Calculated properties

formula; symmetry; case; expt.; functional; remark; result
Nb₂Co₃Zn₂; R3̄m; -; -; SOGGA; -; "density of states within about 0.2 eV of the Fermi energy 0.507 states/eV per atom; spin polarisation of the electronic states near the Fermi level 15.84 %; maximum local spin moment 0.905 μ_B"
TiRh2Ge; I4/mmm; -; -; r2SCAN+SOC; -; atomic volume 14.1 Å^3/atom
PrRuGe; P4/nmm; -; ordered moment = 2.39 μB (for Pr, neutron diffraction); PBEsol; -; "density of states within about 0.2 eV of the Fermi energy 2.474 states/eV per atom; spin polarisation of the electronic states near the Fermi level 64.35 %; maximum local spin moment 2.030 μ_B"
CsHO (100); Pnma; 6.6 Å thick film; -; PBEsol; -; ionization potential (IP) 3.54 eV
InGa₂Sb₃; Cmc2₁; -; -; MACE-MPA-0 (machine-learned potential); -; enthalpy of formation -0.15 eV/atom
Fr₄RbBr₅; Immm; -; -; sX-LDA; -; calculated Eg^dir 4.441 eV
Y3MgZnGa; Cm; -; -; OFR2; -; density of states within about 0.4 eV of the Fermi energy 0.718 states/eV per atom
Ti₂Cr₂C₃ (101̄1); R3̄m; 10.1 Å thick film; -; r2SCAN; doubtful; electron work function 4.20 eV
HfPtS₄; P3̄m1; neutral vacancy on the platinum sublattice, supercell of 24 atoms; -; rev-vdW-DF2; -; "calculated width of the largest electronic gap close to EF 0.266 eV; calculated E_LUMO − E_HOMO 0.266 eV"
Pt₄NiGa; Cmmm; -; -; PET-OMat-S (machine-learned potential); -; incompressibility 214 GPa
Zr5P2Se4; C2/m; -; -; HSE06+D3(BJ); -; density of states within about 0.4 eV of the Fermi energy 0.228 states/eV per atom
HfNbPd; -; (100)-oriented film, around 8 Å in thickness, indices relative to the ordered structure's axes, outermost Pd exchanged for Pt; -; PBEsol; -; density of states within about 0.2 eV of the Fermi energy 0.809 states/eV per atom